First-principles data

When cubic Ir3Si (Pm-3m) (cell parameters taken from Ni3Si) is calculated with DFT-PBEsol, the N(E) within ~0.2 eV of EF is 0.658 states/eV per atom, the free-carrier plasma energy averaged over all directions is 6.788 eV and the product of resistivity and electron mean free path, averaged over directions is 6.403 10⁻¹⁶ Ω m².
Experimentally, unstrained Cu (Fm-3m) has a plasma energy of 8.8 eV (Drude fit to optical data), a plasma energy of 8.9 eV and a plasma energy of 9.3 eV (bulk, Drude parameter). We ran WC on Cu (copper) ((001)-plane biaxial strain: -0.8%) and found that its N(E) within ~0.2 eV of EF is 0.297 states/eV per atom, its avg. Fermi velocity vF is 10.90 10⁵ m/s, its free-carrier plasma energy averaged over all directions is 9.132 eV, its ab-plane unscreened plasma frequency is 9.128 eV, its free-carrier plasma energy in the c direction is 9.140 eV and its product of resistivity and electron mean free path, averaged over directions is 6.479 10⁻¹⁶ Ω m².
When NiSi2 (Fm-3m) at ambient pressure is measured, the plasma energy is 4.6 eV (Drude fit to optical constants). When fluorite-type nickel disilicide (10 GPa) is calculated with DFT-r2SCAN, the N(E) within ~0.2 eV of EF is 0.260 states/eV per atom, the avg. Fermi velocity vF is 6.347 10⁵ m/s, the free-carrier plasma energy averaged over all directions is 5.209 eV and the product of resistivity and electron mean free path, averaged over directions is 14.48 10⁻¹⁶ Ω m².
When trigonal RuIrAgCu (P3m1) is calculated with DFT-PBEsol, the N(E) within ~0.2 eV of EF is 0.758 states/eV per atom, the avg. Fermi velocity vF is 4.663 10⁵ m/s, the modulus of rigidity (Hill average) is 88.93 GPa, the isotropic Young's modulus in the Voigt–Reuss–Hill (VRH) scheme is 235.0 GPa, the C11 is 419.0 GPa and the C12 is 162.9 GPa.
We ran DFT-PBEsol on CsCl-type rhodium aluminide and found that its N(E) within ~0.2 eV of EF is 0.266 states/eV per atom, its avg. Fermi velocity vF is 5.740 10⁵ m/s, its free-carrier plasma energy averaged over all directions is 4.935 eV and its product of resistivity and electron mean free path, averaged over directions is 16.90 10⁻¹⁶ Ω m².
When AgMgPdSn (F-43m) (on the lattice of LiMgPdSn) is calculated with DFT-PBEsol, the N(E) within ~0.2 eV of EF is 0.244 states/eV per atom and the avg. Fermi velocity vF is 11.33 10⁵ m/s.
We ran PBE+SOC on hcp hafnium metal (P6_3/mmc) (shear strain of +4.5% between the [0001] and [11-20] directions) and found that its N(E) within ~0.2 eV of EF is 0.824 states/eV per atom and its avg. Fermi velocity vF is 3.662 10⁵ m/s.
We ran DFT-r2SCAN on B2 RuAl (Pm-3m) (+4.5% shear strain between [110] and [001]) and found that its N(E) within ~0.2 eV of EF is 0.753 states/eV per atom, its avg. Fermi velocity vF is 5.765 10⁵ m/s, its free-carrier plasma energy averaged over all directions is 7.974 eV, its product of resistivity and electron mean free path, averaged over directions is 5.626 10⁻¹⁶ Ω m², its strain energy is 11.32 meV atom⁻¹ and its shearing stress is 6.117 GPa.
We ran LAK on rhombohedral WSiC2 (R3m) and found that its N(E) within ~0.2 eV of EF is 0.376 states/eV per atom and its avg. Fermi velocity vF is 3.526 10⁵ m/s.
When cubic MgAg (Pm-3m) (cell parameters taken from YAg) is calculated with LAK, the N(E) within ~0.2 eV of EF is 0.328 states/eV per atom and the avg. Fermi velocity vF is 13.46 10⁵ m/s.
When cubic TiCuIrAl (F-43m) is calculated with DFT (LDA), the N(E) within ~0.2 eV of EF is 0.826 states/eV per atom and the avg. Fermi velocity vF is 2.745 10⁵ m/s.
We ran DFT-PBEsol on hexagonal Be (beryllium) (P6_3/mmc) ((10-10)-plane biaxial strain: +1.5%) and found that its N(E) within ~0.2 eV of EF is 0.062 states/eV per atom, its free-carrier plasma energy averaged over all directions is 5.471 eV, its product of resistivity and electron mean free path, averaged over directions is 20.51 10⁻¹⁶ Ω m², its strain energy is 3.582 meV atom⁻¹ and its mean in-plane normal stress in the tension-positive convention is 4.815 GPa.
We ran DFT-r2SCAN on cubic Pt3Cu (Pm-3m) (cell parameters taken from Au3Cu) (remark: doubtful) and found that its N(E) within ~0.2 eV of EF is 0.935 states/eV per atom.
When tetragonal NbRuPtAl (P4mm) is calculated with DFT-r2SCAN, the N(E) within ~0.2 eV of EF is 0.668 states/eV per atom and the avg. Fermi velocity vF is 3.961 10⁵ m/s.
When SrPd5 (P6/mmm) is calculated with DFT-r2SCAN, the N(E) within ~0.2 eV of EF is 0.874 states/eV per atom, the free-carrier plasma energy averaged over all directions is 4.630 eV, the ab-plane unscreened plasma frequency is 4.202 eV, the free-carrier plasma energy in the c direction is 5.385 eV, the product of resistivity and electron mean free path, averaged over directions is 10.39 10⁻¹⁶ Ω m² and the resistivity–mean free path product in the basal plane is 13.41 10⁻¹⁶ Ω m².
We ran PW91 on NiAs-type ScTe (P63/mmc) and found that its N(E) within ~0.2 eV of EF is 0.780 states/eV per atom and its avg. Fermi velocity vF is 3.188 10⁵ m/s.